Computed values

At the HSE06@PBE level, GaAl3N4 in P3m1 shows a theoretical band gap of 4.72 eV. Experimentally, GaAl3N4 (alloy, P63mc) has a band gap of 5.2 eV (film, doped, 295 K, photoluminescence).

According to LDA, the (100) surface of Ag2S in Cmcm (7.0 Å film) has an electron affinity of 4.65 eV. As measured, Ag2S (P21/c) has an electron affinity of 3.66 eV.

At the PBE level, diamond cubic Si shows a bulk modulus of 89 GPa. In experiments on it, the bulk modulus is 98.8 GPa (diamond).

At the r2SCAN level, Ni in Fm-3m shows a net moment of 0.73 μB/atom. In the lab, it shows a saturation moment per atom of 0.61 μB (fcc, 298 K).

At the LDA level, the (100) face of orthorhombic TiAsTe in Immm (5.3 Å film) (remark: doubtful) shows a density of states within about 0.2 eV of the Fermi level of 0.569 states/eV per atom.

At the rev-vdW-DF2 level, a two-dimensional (2D) nanosheet of triclinic PbC2O4 in P-1 (1 layer) shows an ionization energy of 6.08 eV.

At the r2SCAN+rVV10 level, a two-dimensional (2D) nanosheet of 1T-CrTe2 in P-3m1 (4 layers) shows a density of states within about 0.2 eV of the Fermi level of 0.434 states/eV per atom, a spin polarisation near the Fermi level of 34.35 % and a largest spin moment on one atom of 3.076 μB.

According to HSE06@PBE, a neutral O vacancy (site 1 of 3) in InAlO3 in C2/m (30-atom cell) has a theoretical widest gap near the Fermi level of 3.200 eV and a theoretical gap between filled and empty levels of 3.200 eV.

At the LDA level, a two-dimensional (2D) nanosheet of β-GaTe (2 layers) shows an ionization energy of 5.04 eV. In the lab, GaTe (C2/m) shows an ionisation energy of 4.95 eV.

According to PBEsol, the (010) surface of BaSnS2 in P21/c (6.0 Å film) has an ionization energy of 3.95 eV.

At the LAK level, Bi substituting for Rh in RhPtO4 in Cmmm (1 in 4) shows a density of states within about 0.4 eV of the Fermi level of 0.402 states/eV per atom.

At the PET-OMat-S+D3(BJ) (machine-learned potential) level, Si(Ge) in cubic GeC7 in P-43m (1 in 8) shows a substitution energy of -2.15 eV.

At the WC level, the (010) face of monoclinic ordered Mg0.25Cd0.25Zn0.5Te in Cm (6.7 Å film) shows an electron affinity of 3.59 eV.

At the HSEsol level, cubic CrReO4 in P-43m shows a theoretical widest gap near the Fermi level of 0.877 eV, a theoretical gap between filled and empty levels of 0.877 eV and a largest spin moment on one atom of 3.309 μB. Experimentally, CrReO4 (C2/m) has an ordered moment of 1.91 μB (for Cr, 2 K, neutron powder diffraction).

According to PBEsol+U, the (010) face of orthorhombic TiSiO4 in Cmmm (9.6 Å film) (remark: doubtful: it includes the strain energy of another functional's geometry) has a surface energy of 1.30 J/m2.

According to SevenNet-0 (machine-learned potential), Sb(V) in hexagonal MoVS4 in P-6m2 (1 in 4) (remark: doubtful: it includes the strain energy of another functional's geometry) has a substitution energy of 2.94 eV.

At the HSEsol level, the (0001) face of rhombohedral ScInO3 in R-3 (9.6 Å film) shows a theoretical smallest direct gap of 4.425 eV.

At the HSEsol level, monoclinic ordered Ge1.5Si1.5N4 in C2 shows a theoretical band gap of 4.43 eV.

According to PBEsol, the (100) face of orthorhombic ordered Hf0.5Zr0.5O2 in Pmmn (7.1 Å film) has a mean distance to the nearest neighbour of 2.006 Å, a distance between the film's outermost nuclei of 5.709 Å and a shortest distance between two atoms of 1.979 Å.

At the WC level, the (110) surface of zinc-blende CdS in F-43m (18.6 Å film) shows an electron affinity of 4.71 eV. When CdS (P63mc) is measured, the electron affinity is 4.5 eV (n-type).

At the PBE level, the (11-20) surface of AuCuSn2 in P-3m1 (6.5 Å film) shows a density of states within about 0.2 eV of the Fermi level of 0.595 states/eV per atom.

According to SevenNet-l3i5 (machine-learned potential), trigonal PtNi2Cu2Al5 in P3m1 has a shear modulus (Hill average) of 36.94 GPa, a Young's modulus (Hill average) of 101.5 GPa, an elastic constant C11 of 191.0 GPa, an elastic constant C12 of 107.7 GPa, an elastic constant C13 of 100.9 GPa and an elastic constant C33 of 212.1 GPa.

According to PBEsol, Pt2Si3 in P63/mmc has a lattice constant a of 3.903 Å and a lattice constant c of 11.97 Å. When Pt2Si3 (P63/mmc) is measured, a = 3.841, c = 11.924 Å (film, X-ray diffraction).

According to PBE, the (001) face of monoclinic CoNiAl2 in P2_1 (9.1 Å film) has a work function of 4.42 eV.

At the LDA level, a sheet of 4Hb-TaSe2 in P63/mmc (5 layers) shows a density of states within about 0.2 eV of the Fermi level of 0.582 states/eV per atom.

According to r2SCAN, Br(i)^{×} in trigonal BeBr2 in P3_121 (27-atom cell) has a net spin moment of the cell of 1 μB and a largest spin moment on one atom of 0.357 μB.

At the r2SCAN level, the (110) face of orthorhombic ordered Cd0.5Hg0.5Te in Pmc2_1 (11.9 Å film) shows an electron affinity of 4.22 eV.

At the vdW-DF-cx level, monoclinic TiIrBr6 in C2/c shows an energy of formation of -1.10 eV/atom.

According to r2SCAN, the (110) face of zinc blende CdO (14.2 Å film) has a theoretical band gap of 0.49 eV. As measured, bulk CdO (Fm-3m) has an optical gap of 2.3 eV.

According to LDA, Si(In) in trigonal ordered Ga0.5In0.5N in P3m1 (1 in 9) has a substitution energy of -2.54 eV.

According to PET-OMat-S (machine-learned potential), trigonal FeCoNi in P3m1 has an energy of formation of 0.02 eV/atom.

According to PBE+D3(BJ), monoclinic TiSnS4 in C2/m has a volume of 20.4 Å³/atom.